Computed values

compound & space group & system & theory & remark & result & lab value \\
\hline
In2SnS & Pmm2 & - & r²SCAN & - & volume 31.2 Å3/atom & - \\
orthorhombic Co2TiZr2Si3 & Cmc21 & +1% biaxial strain in the (001) plane & HISS & - & electronic DOS in a window of about ±0.4 eV centered on the Fermi energy 0.436 states/eV per atom; E_strained − E_unstrained 3.685 meV per atom; average in-plane stress (tensile positive) 3.994 GPa & - \\
tetragonal CdPbF4 & P4/mmm & at 5 GPa & GGA-PBEsol & - & CBM effective mass 0.45 m_0 & - \\
rhombohedral Pb5S2SeTe2 & R-3m & - & r²SCAN & - & m_h* (harmonic average over directions) 0.149 m_0 & - \\
tetragonal InFe6Sb & P4/mmm & +2.4% biaxial strain in the (001) plane & r²SCAN & - & volume 14.3 Å3/atom & - \\
Cr3Fe2Co2 & Cm & - & GGA-PBEsol & - & calculated density 8.469 g/cm3; mean NN distance 2.377 Å; lattice parameter along the a axis 16.22 Å; unit-cell parameter b 3.918 Å; cell length c 2.396 Å; conventional unit cell angle β 96.92 deg & - \\
IrCr2SbO8 & Cmmm & -1.5% uniaxial strain along [001] & r²SCAN & doubtful & calculated band gap 0.00 eV & - \\
hexagonal TiSiC2 & P63mc & +1.5% uniaxial strain along [11-20] & GW (G0W0 from PBE) & - & calculated band gap 1.62 eV & - \\
rhombohedral Ag2BaSi & R3m & - & MACE-MPA-0 (machine-learned potential) & - & C44 9.84 GPa; ν_VRH 0.362; polycrystalline longitudinal sound velocity 3.107 km/s; isotropic aggregate V_S 1.443 km/s; Debye temperature derived from elastic moduli 162.4 K & - \\
monoclinic C10H8 & P21/c & at 0.5 GPa & rVV10 & - & calculated band gap 2.88 eV & C10H8 (P21/c) at ambient pressure: optical gap 3.9 eV (lowest singlet exciton) \\
orthorhombic AlAgS2 & Amm2 & - & r²SCAN & - & calculated density 3.908 g/cm3; mean NN distance 2.302 Å; lattice parameter along the a axis 8.037 Å; unit-cell parameter b 7.651 Å; cell length c 11.00 Å; mean bond length between the Al site and its 4 nearest neighbours 2.315 Å & AlAgS2 (chalcopyrite, I-42d): density 3.94 g/cm³ \\
monoclinic Y5Ge2O12 & C2/m & -3.6% uniaxial strain along [100] & MS-B86bl & - & electronic DOS in a window of about ±0.4 eV centered on the Fermi energy 0.682 states/eV per atom & - \\
monoclinic ordered Ga0.75Al0.25Sb & Cm & - & LAK & - & CBM effective mass 0.03 m_0 & - \\
tetragonal ZnLiRbTe2 & I-4m2 & - & GGA-PBEsol & - & calculated density 4.772 g/cm3; mean NN distance 2.922 Å; lattice parameter along the a axis 4.382 Å; cell length c 14.97 Å; mean bond length between the Rb site and its 8 nearest neighbours 3.769 Å & - \\
rhombohedral RhV3Hf2 & R-3m & - & PET-OMAD-S (machine-learned potential) & - & incompressibility 159 GPa & - \\
coesite (SiO2) & - & +1.6% biaxial strain in the (010) plane & r²SCAN & - & CBM effective mass 0.47 m_0 & SiO2 (amorphous): electron mass 0.5 m_e (film, tunnelling effective mass, thermally grown thin oxide, Fowler-Nordheim tunnelling) \\
Zr2PtNiSi2 & R3m & - & HSE & - & CBM effective mass 1.07 m_0 & - \\
cubic ReMnBa2O6 & Fm-3m & - & PBE+U & - & maximum spin magnetic moment on a single atom 4.560 μ_B & - \\
PuCo2 & Fd-3m & - & LDA & doubtful: the cell is unstable against strain in DFT & Voigt–Reuss–Hill shear modulus 59.75 GPa; Young's modulus (Voigt–Reuss–Hill average) 159.9 GPa; C11 225.5 GPa; C12 133.6 GPa; C44 71.21 GPa; ν_VRH 0.338 & - \\
IrPt5 & C2/m & at 16 GPa & r²SCAN & - & lattice parameter along the a axis 9.038 Å; unit-cell parameter b 2.733 Å; cell length c 7.720 Å; calculated density 22.47 g/cm3; mean NN distance 2.702 Å & - \\
tetragonal Cd3Au4Mn & I4/mmm & - & GGA-PBEsol & - & net magnetic moment μ 0.51 μ_B/atom & - \\
tetragonal Cu4Ti3 & I4/mmm & -0.75% uniaxial strain along [110] & GGA-PBEsol & - & net magnetic moment μ 0.05 μ_B/atom & - \\
La2Pd2AlInGa4 & Pmm2 & - & MACE-MPA-0 (machine-learned potential) & - & volume 21.2 Å3/atom & - \\
hexagonal FeY6Sb2 & P-62m & - & HSE12 & - & net magnetic moment μ 0.09 μ_B/atom & - \\